With DFT (PBEsol), we obtain for Sn2LaKO6 (P4/mmm) a lattice parameter a of 4.048 Å, a lattice parameter c of 8.176 Å, a crystal density of 6.340 g/cm³, an average nearest-neighbor distance of 2.185 Å, a shortest La–neighbor distance in the first coordination shell of 2.685 Å and a longest La–neighbour distance in the first coordination sphere of 2.862 Å.

With DFT (PBE), we obtain for NbRuSr2O6 (I4/m) a lattice parameter a of 5.646 Å, a lattice parameter c of 8.043 Å, a crystal density of 6.026 g/cm³ and an average nearest-neighbor distance of 2.132 Å.

With DFT (PBE), we obtain for Ti2N2O (Cc) (-2.4% isotropic strain within the (001) plane) a lattice parameter a of 8.568 Å, a b of 5.042 Å, a lattice parameter c of 5.607 Å, a crystal density of 4.485 g/cm³, an average nearest-neighbor distance of 1.872 Å and a shortest N–neighbor distance in the first coordination shell of 1.845 Å.

Calculations on Ga3AlPAs3 (Amm2) (+1.6% uniaxial strain along [010]) with DFT (PBE) yield a lattice parameter a of 4.021 Å, a b of 8.168 Å, a lattice parameter c of 11.28 Å, a crystal density of 4.410 g/cm³, an average nearest-neighbor distance of 2.446 Å and a shortest Al–neighbor distance in the first coordination shell of 2.459 Å.

Calculations on W3V (Cmmm) with DFT (PBEsol) yield a lattice parameter a of 3.112 Å, a b of 4.435 Å, a lattice parameter c of 8.720 Å, a crystal density of 16.62 g/cm³, an average nearest-neighbor distance of 2.649 Å and a shortest W–neighbor distance in the first coordination shell of 2.629 Å.

With DFT (PBEsol), we obtain for GaInN2 (P3m1) ([0001] axis strained uniaxially by +0.5%) a lattice parameter a of 3.347 Å, a lattice parameter c of 11.04 Å, a crystal density of 6.591 g/cm³, an average nearest-neighbor distance of 2.012 Å, a shortest N–neighbor distance in the first coordination shell of 1.930 Å and a longest N–neighbour distance in the first coordination sphere of 2.173 Å.

With PBE+D3(BJ), we obtain for HfSSe (P3m1) a lattice parameter a of 3.656 Å, a lattice parameter c of 5.925 Å, a crystal density of 7.010 g/cm³, an average nearest-neighbor distance of 2.579 Å, a shortest S–neighbor distance in the first coordination shell of 2.534 Å and a longest S–neighbour distance in the first coordination sphere of 2.534 Å.

With DFT (PBE), we obtain for CrTiHf2N4 (P2/m) a lattice parameter a of 5.268 Å, a b of 3.135 Å, a lattice parameter c of 5.424 Å, a crystal density of 10.12 g/cm³, an average nearest-neighbor distance of 2.171 Å and a ∠(a, c) of the conventional cell of 110.2 deg.

Calculations on SrAl2ZrO6 (I-42m) (at 10 GPa) with DFT (PBEsol) yield a lattice parameter a of 5.098 Å, a lattice parameter c of 7.427 Å, a crystal density of 5.658 g/cm³, an average nearest-neighbor distance of 1.951 Å, a shortest Al–neighbor distance in the first coordination shell of 1.857 Å and a longest Al–neighbour distance in the first coordination sphere of 1.876 Å.

With PBE+D3(BJ), we obtain for 1T-HfSe2 (-1.5% isotropic strain within the (0001) plane) a lattice parameter a of 3.660 Å, a lattice parameter c of 6.100 Å, a crystal density of 7.894 g/cm³, an average nearest-neighbor distance of 2.658 Å, a shortest Hf–neighbor distance in the first coordination shell of 2.658 Å and a longest Hf–neighbour distance in the first coordination sphere of 2.658 Å. In experiments on unstrained HfSe2 (P-3m1), the density is 7.46 g/cm³. In experiments on unstrained HfSe2 (octahedral coordination, P-3m1), a = 3.748, c = 6.159 Å.

With DFT (PBE), we obtain for AgCu4As3S4 (Pm) (at 2 GPa) a lattice parameter a of 5.360 Å, a b of 3.846 Å, a lattice parameter c of 11.38 Å, a crystal density of 5.087 g/cm³, an average nearest-neighbor distance of 2.265 Å and a shortest S–neighbor distance in the first coordination shell of 2.218 Å.

Calculations on AlV2Nb2B3 (P6_3/mmc) with DFT (PBE) yield a lattice parameter a of 3.170 Å and a lattice parameter c of 23.25 Å.

With DFT (PBE), we obtain for NbN (I4_1md) (-0.75% isotropic strain within the (001) plane) a lattice parameter a of 2.889 Å, a lattice parameter c of 10.37 Å, a crystal density of 8.211 g/cm³, an average nearest-neighbor distance of 2.212 Å, a shortest N–neighbor distance in the first coordination shell of 2.212 Å and a longest N–neighbour distance in the first coordination sphere of 2.263 Å. Measurements on unstrained NbN (B1 (NaCl), Fm-3m) find a density of 8.43 g/cm³.

With DFT (PBEsol), we obtain for SnHfSi2O8 (I-4m2) ([001] axis strained uniaxially by -1.5%) a lattice parameter a of 6.595 Å, a lattice parameter c of 5.934 Å, a crystal density of 6.194 g/cm³, an average nearest-neighbor distance of 1.718 Å, a shortest Sn–neighbor distance in the first coordination shell of 2.116 Å and a longest Sn–neighbour distance in the first coordination sphere of 2.243 Å.

Calculations on AlB2As3 (P-3m1) (at 1.5 GPa) with PBE+D3(BJ) yield a lattice parameter a of 3.345 Å, a lattice parameter c of 19.54 Å, a crystal density of 4.793 g/cm³, an average nearest-neighbor distance of 2.073 Å, a shortest Al–neighbor distance in the first coordination shell of 2.106 Å and a longest Al–neighbour distance in the first coordination sphere of 2.106 Å.

Calculations on Sb2SSeI2 (P2_1/m) ([001] axis strained uniaxially by -0.8%) with PBE+D3(BJ) yield a lattice parameter a of 8.546 Å, a b of 4.091 Å, a lattice parameter c of 10.18 Å, a crystal density of 5.678 g/cm³, an average nearest-neighbor distance of 2.763 Å and a shortest S–neighbor distance in the first coordination shell of 2.511 Å.

Calculations on ScGe2SbTe5 (P3m1) (-0.5% isotropic strain within the (0001) plane) with rev-vdW-DF2 yield a lattice parameter a of 4.195 Å, a lattice parameter c of 17.11 Å, a crystal density of 6.050 g/cm³, an average nearest-neighbor distance of 2.924 Å, a shortest Ge–neighbor distance in the first coordination shell of 2.897 Å and a longest Ge–neighbour distance in the first coordination sphere of 3.095 Å.

With DFT (PBE), we obtain for a 2D form of Bi2Sb2SeTe2S3 a lattice parameter a of 4.134 Å, a b of 7.131 Å, an average nearest-neighbor distance of 2.801 Å and a thickness between the outermost atoms of 7.478 Å.

Calculations on W3Sc3As2 (Amm2) (at 2 GPa) with DFT (PBE) yield a lattice parameter a of 4.747 Å, a b of 6.073 Å, a lattice parameter c of 9.511 Å, a crystal density of 10.13 g/cm³, an average nearest-neighbor distance of 2.770 Å and an average distance from the As site to its first coordination shell of 2.979 Å.

Calculations on InBN2 (P3m1) (at 6 GPa) with DFT (PBE) yield a lattice parameter a of 3.029 Å, a lattice parameter c of 5.188 Å, a crystal density of 6.188 g/cm³ and an average nearest-neighbor distance of 1.698 Å.

With DFT (PBEsol), we obtain for schreibersite (Fe3P) ([001] axis strained uniaxially by -1%) a lattice parameter a of 8.927 Å, a lattice parameter c of 4.271 Å, a crystal density of 7.747 g/cm³, an average nearest-neighbor distance of 2.226 Å, a shortest Fe–neighbor distance in the first coordination shell of 2.209 Å and a longest Fe–neighbour distance in the first coordination sphere of 2.850 Å. When unstrained Fe3P (I-4) is measured, the density is 7.21 g/cm³ (X-ray). When unstrained Fe3P (tetragonal, I-4) is measured, a = 9.107, c = 4.46 Å.

With DFT (PBEsol), we obtain for SnWO4 (Pnna) (-1% isotropic strain within the (100) plane) a lattice parameter a of 5.613 Å, a b of 11.63 Å, a lattice parameter c of 4.931 Å, a crystal density of 7.565 g/cm³, an average nearest-neighbor distance of 1.908 Å and a shortest Sn–neighbor distance in the first coordination shell of 2.182 Å. Measurements on SnWO4 (Pnna) find a = 5.627, b = 11.649, c = 4.997 Å (diffraction, on the paper's own axes).

Calculations on KInOSe (Pmm2) with DFT (PBEsol) yield a lattice parameter a of 3.584 Å, a b of 4.180 Å, a lattice parameter c of 6.824 Å, a crystal density of 4.044 g/cm³, an average nearest-neighbor distance of 2.356 Å and a shortest In–neighbor distance in the first coordination shell of 2.125 Å.

Calculations on ZnIn2 (I4/mcm) (+0.8% uniaxial strain along [001]) with DFT (PBE) yield a lattice parameter a of 7.016 Å, a lattice parameter c of 5.621 Å, a crystal density of 7.081 g/cm³, an average nearest-neighbor distance of 2.936 Å, a shortest In–neighbor distance in the first coordination shell of 2.998 Å and a longest In–neighbour distance in the first coordination sphere of 3.746 Å.